DFT results

At the DFT-PBEsol level, ZrTa2C3 [C2/m] (ordered C2/m structure with 44% unlike-atom pairs) shows an electronic density of states near the Fermi level (within about 0.4 eV) of 0.288 states/eV per atom and an energy relative to the C2/m ordering with 50% unlike pairs of -14.40 meV atom⁻¹.
According to PBE+U, Cs3Mn8O17 [C2/m] has a net spin moment of 0.89 μB per atom.
Measurements on LiHg (Pm-3m) find a volume of 17.76 Å³/atom (diffraction). According to PBE+D3, CsCl-type LiHg [Pm-3m] has a V/N of 17.4 Å³ per atom.
At the PBE+U level, Ba2EuBr6 [P42/mnm] shows a formation enthalpy of -2.52 eV per atom.